| Formula | Space group | Method | Remark | Bulk modulus [GPa] | lab value |
|---|---|---|---|---|---|
| NiZnO$_2$ | P1 | CHGNet 0.3.0 (machine-learned potential) | doubtful: it relaxed to a cell whose proportions differ from the given one's by over 8% | 103 | - |
| K$_4$GeCS$_6$ | P-62m | PET-MAD-S 1.6 (machine-learned potential) | - | 22 | - |
| molybdenum diboride (MoB$_2$) | P6$_3$/mmc | PET-OMAD-S (machine-learned potential) | - | 272 | MoB2 (R-3m): bulk modulus = 299 GPa (powder, synchrotron XRD in a diamond anvil cell) |
| CoPdF4 | Cmmm | SevenNet-l3i5 (machine-learned potential) | - | 112 | - |